First-principles data

| compound | space group | functional | result | experiment |
|---|---|---|---|---|
| MnCoGe | P6_3/mmc, No. 194 | r²SCAN | net spin magnetization integrated over the cell 48.01 Bohr magnetons; largest local spin magnetic moment μ_spin 3.377 Bohr magnetons | ordered moment = 2.4 μB (hexagonal Ni2In-type, for Mn, NMR) |
| Si5C7 | Pmm2, No. 25 | r²SCAN | electronic density of states near the Fermi level (within about 0.4 eV) 0.109 states/eV per atom | - |